Crystal & Symmetry & Case & Functional & Remark & Result & expt. \\
\hline
double perovskite Sr2AlNbO6 & - & - & DFT-r2SCAN & doubtful & hole eff. mass (directional harmonic avg.) 1.167 mₑ & - \\
tetragonal CaTiO3 & - & -0.75% [001] uniaxial strain & SCAN & - & hole eff. mass (directional harmonic avg.) 1.889 mₑ; strain-induced change in total energy 0.820 meV/atom; axial stress under uniaxial loading (tensile positive) -2.696 GPa & - \\
MgSc2Se2Te2 & No. 5 & lattice fixed to that of MgAl2Se2Te2 & DFT-r2SCAN & - & hole eff. mass (directional harmonic avg.) 1.588 mₑ & - \\
C18H14N2O2Te2 & P21/c & - & rVV10 & doubtful & hole eff. mass (directional harmonic avg.) 2.582 mₑ & - \\
CsHgInF6 & No. 149 & - & DFT-HSE06 & doubtful: two programs disagree under PBEsol & hole eff. mass (directional harmonic avg.) 6.927 mₑ & - \\
PbBiSe2F & P4/nmm & - & DFT-PBEsol & - & hole eff. mass (directional harmonic avg.) 0.373 mₑ; 50th-percentile optical transition energy 2.077 eV & - \\
orthorhombic FeSi2 & - & under 2 GPa pressure & DFT-r2SCAN & - & hole eff. mass (directional harmonic avg.) 0.262 mₑ & FeSi2 (Cmce) at ambient pressure: hole mass 0.9 m_e (multi-band fit to Udono's measured conductivity) \\
Mg5HgSSe5 & No. 146 & - & DFT-PBEsol & - & hole eff. mass (directional harmonic avg.) 0.469 mₑ & - \\
InAl5AsSb5 & No. 156 & - & DFT-r2SCAN & - & hole eff. mass (directional harmonic avg.) 0.184 mₑ & - \\
HgPbZn2S3Se & No. 8 & lattice fixed to that of CdHgZn2S3Se & r2SCAN+rVV10 & - & hole eff. mass (directional harmonic avg.) 1.029 mₑ & - \\
C10H5ClF2P2OS & No. 2 & - & r2SCAN+D3(BJ) & doubtful & hole eff. mass (directional harmonic avg.) 3.116 mₑ & - \\
moganite (SiO2) & - & uniaxial strain ∥ [100]: +3%, transverse dimensions constant & MGGAC & doubtful & hole eff. mass (directional harmonic avg.) 3.602 mₑ & - \\
Mg2Pb3Se4Te & No. 44 & - & DFT-PBEsol & - & hole eff. mass (directional harmonic avg.) 0.980 mₑ & - \\
Ir2Sn2SeS & No. 7 & under biaxial strain of -2.4% in the (010) plane & DFT-PBEsol & - & hole eff. mass (directional harmonic avg.) 0.344 mₑ; strain-induced change in total energy 20.16 meV/atom; mean in-plane stress σ∥ (positive = tensile) -7.200 GPa & - \\
Al3GaO4 & No. 5 & under biaxial strain of +2% in the (001) plane & DFT (LDA) & - & hole eff. mass (directional harmonic avg.) 1.290 mₑ & - \\
YSb2O4Cl & No. 123 & - & MGGAC & - & hole eff. mass (directional harmonic avg.) 0.792 mₑ & - \\
C14H10Br2 & P21/c & at 1 GPa & r2SCAN+D3(BJ) & - & hole eff. mass (directional harmonic avg.) 4.841 mₑ & - \\
Li2BiSbS2Cl4 & Amm2 & - & DFT-r2SCAN & - & hole eff. mass (directional harmonic avg.) 2.039 mₑ & - \\
Na2YScTe4 & No. 10 & - & r2SCAN-L & - & hole eff. mass (directional harmonic avg.) 0.358 mₑ & - \\
C16H10ZnN4S4 & No. 5 & under biaxial strain of +2% in the (010) plane & r2SCAN+D3(BJ) & - & hole eff. mass (directional harmonic avg.) 4.323 mₑ; strain-induced change in total energy 0.395 meV/atom; mean in-plane stress σ∥ (positive = tensile) 0.258 GPa & - \\
SiP2O6F2 & P-3 & -1.5% biaxial strain in the (0001) plane & HLE16 & doubtful & hole eff. mass (directional harmonic avg.) 3.517 mₑ & - \\
RbYbS2 & No. 194 & - & DFT-PBEsol & 4f levels left out & hole eff. mass (directional harmonic avg.) 0.608 mₑ; Voigt–Reuss–Hill shear modulus 30.30 GPa; aggregate Young's modulus Y (VRH) 75.33 GPa; second-order elastic constant C11 91.59 GPa; second-order elastic constant C12 29.98 GPa & - \\
InGa3Al4As8 & No. 160 & - & DFT-PBEsol & - & hole eff. mass (directional harmonic avg.) 0.215 mₑ & - \\
MgZnSn2O6 & No. 146 & lattice fixed to that of ZnCdSn2O6 & DFT-r2SCAN & - & hole eff. mass (directional harmonic avg.) 2.024 mₑ & - \\